DFT (PBE) predicts that xenotime-type LuPO4 has an orientation-averaged shear modulus G of 67.2 GPa, an aggregate Young's modulus of 174 GPa, an isotropic transverse contraction ratio of 0.294, a C11 of 254 GPa, a C12 of 28.3 GPa and a C13 of 97.2 GPa. When it is measured, the shear modulus is 73.3 GPa (Hill average of elastic constants measured by Brillouin scattering), the Young's modulus is 192.1 GPa (Hill average of elastic constants measured by Brillouin scattering), the Poisson's ratio is 0.31 (Hill average of elastic constants measured by Brillouin scattering), the C11 is 320 GPa (Brillouin scattering), the C12 is 36 GPa (Brillouin scattering) and the C13 is 115 GPa (Brillouin scattering).